Computed values

Task: estimate the DD-r2SCANH result for Mg2PbS4Zn in Pm.
Answer: computed band gap 2.2 eV

Q: What does PET-OMat-S (machine-learned potential) give for Al2Mo5W in P-4m2?
A: The energy of formation is -0.2 eV per atom.

Q: What does HSE06+D3 give for AlCl6Sb in C2/m (+1% biaxial strain in (010), no Poisson relaxation)?
A: The computed band gap is 4.6 eV.

Task: estimate the rVV10 result for C23H11F5O2S2 in P-1 (remark: without LO-TO splitting).
Answer: top optical phonon 3180 cm⁻¹

Task: estimate the DFT-r2SCAN result for CoHfMnPt in Pmmm (-0.5% equibiaxial strain in (001)).
Answer: net moment 1.0 μB per atom

Task: estimate the DFT-r2SCAN result for AlC2Ta2Ti3 in P3m1 (constrained to the Zr3Ta2AlC2 lattice).
Answer: mean distance to the nearest neighbour 2.402 Å and mean distance from the Ti site to its first shell of neighbours 2.894 Å

Task: estimate the optB88-vdW result for Ga2WZn in I-4m2.
Answer: volume 15 Å³ per atom

Task: estimate the DFT-r2SCAN result for Ga2InN5Sc2 in R3m (under an applied pressure of 3 GPa).
Answer: change in volume -1.346 %

Q: What does DFT (LDA) give for Ta2AgTe4 in P3m1?
A: The density of states within about 0.2 eV of the Fermi level is 0.597 states/eV per atom.

Task: estimate the WC result for Ga2PSb in P3m1 (remark: doubtful: it includes the strain energy of another functional's geometry).
Answer: energy of formation -0.2 eV per atom

Q: What does r2SCAN+D3(BJ)-ATM+SOC give for Br6C6 in P21/c (+1.5% biaxial strain in (100), no Poisson relaxation)?
A: The mean electron mass is 0.67 electron masses.

Q: What does r2SCAN+rVV10 give for Br2Cr2OS in Pmmn (under an applied pressure of 1.5 GPa)?
A: The largest spin moment on one atom is 2.739 μB.

Task: estimate the DFT-HSE06 result for CdPb3S2SeTe in I4mm.
Answer: computed band gap 0.0 eV

Q: What does DFT-r2SCAN give for Al2Ta in P6422?
A: The density is 7.840 g/cm³, the mean distance to the nearest neighbour is 2.710 Å, the lattice constant a is 4.988 Å, the lattice constant c is 6.927 Å and the mean distance from the Al site to its 10 nearest neighbours is 2.819 Å.

Q: What does SevenNet-0 (machine-learned potential) give for BaRhF6 in R-3m?
A: The volume is 15 Å³ per atom.

Task: estimate the DFT-r2SCAN result for CsUZrTe5 in Pmma.
Answer: volume 37 Å³ per atom
Experimentally, CsUZrTe5 (Pmma) has a volume of 34.21 Å³/atom (153 K, diffraction).

Q: What does DFT-PBEsol give for Al7As6P in R3m (+2% biaxial strain in (0001), no Poisson relaxation)?
A: The mean electron mass is 0.33 electron masses.

Q: What does GLLB-SC give for SO2 in Aea2?
A: The mean electron mass is 3.13 electron masses.

Task: estimate the DFT-r2SCAN result for Ag2BaGeS3Se in P21 (-1% equibiaxial strain in (100)).
Answer: computed band gap 1.0 eV

Q: What does DFT-HSE06 give for CaCl6KNaSr in R3?
A: The volume is 30 Å³ per atom.

Task: estimate the DFT-PBEsol result for KLaHf2O6 in Amm2.
Answer: longest distance from K to its first shell of neighbours 3.112 Å

Task: estimate the MS0 result for Co3NiSi6Ta2 in R3m (under an applied pressure of 12 GPa).
Answer: density of states within about 0.4 eV of the Fermi level 0.330 states/eV per atom

Task: estimate the DFT-r2SCAN result for rock-salt indium mononitride (remark: without LO-TO splitting).
Answer: top optical phonon 283 cm⁻¹
Experiment gives InN (F-43m) a highest zone-centre phonon of 457 cm⁻¹ (film, Raman scattering).

Q: What does DFT-PBEsol give for Ta3Ni4 in I4/mmm (+1.6% biaxial strain in the (110) plane, other dimensions held)?
A: The density of states within about 0.2 eV of the Fermi level is 0.520 states/eV per atom, the energy relative to the unstrained cell is 11.44 meV/atom and the mean in-plane stress, positive in tension is 8.093 GPa.

Task: estimate the DFT-r2SCAN result for Fe2MgNb in Fm-3m.
Answer: energy of formation 0.3 eV per atom

Task: estimate the HISS result for B2 iron monoaluminide (-2% uniaxial strain parallel to [110]).
Answer: computed band gap 0.0 eV
Experimentally, unstrained FeAl (Pm-3m) has a band gap of 0 eV (metallic, no gap).

Task: estimate the DFT-r2SCAN result for Cd8SeTe7 in Fmm2.
Answer: lattice constant a 9.200 Å, lattice constant b 18.40 Å, lattice constant c 13.00 Å, density 5.647 g/cm³ and mean distance to the nearest neighbour 2.785 Å

Task: estimate the DFT-HSE06 result for TiSn2S2Se4 in P3m1 (at 3 GPa).
Answer: onset of strong absorption (10 per μm) 1.726 eV, reflectance at 589 nm 34.44 %, refractive index at 589 nm 3.651, extinction coefficient at 589 nm 0.801, refractive index at 193 nm 2.289 and extinction coefficient at 193 nm 2.066

Task: estimate the DFT-r2SCAN result for Al2NiRu2 in I4mm (+2.4% uniaxial strain parallel to [001]).
Answer: density of states within about 0.2 eV of the Fermi level 1.002 states/eV per atom, energy relative to the unstrained cell 3.966 meV/atom and uniaxial stress, positive in tension 4.000 GPa

Q: What does DFT-r2SCAN give for Cu2HfIn2Ni2Ti in P-4m2 (P-4m2 configuration, 67% heteroatomic pairs)?
A: The volume is 15 Å³ per atom.

Task: estimate the DFT-PBEsol result for CoIrNb2 in Pmn21 (-1.5% equibiaxial strain in (010)).
Answer: density of states within about 0.2 eV of the Fermi level 0.642 states/eV per atom, energy relative to the unstrained cell 3.541 meV/atom and mean in-plane stress, positive in tension -2.079 GPa

Q: What does DFT-r2SCAN give for Cr3Se2Te2 in C2/m (FM state)?
A: The volume is 23 Å³ per atom.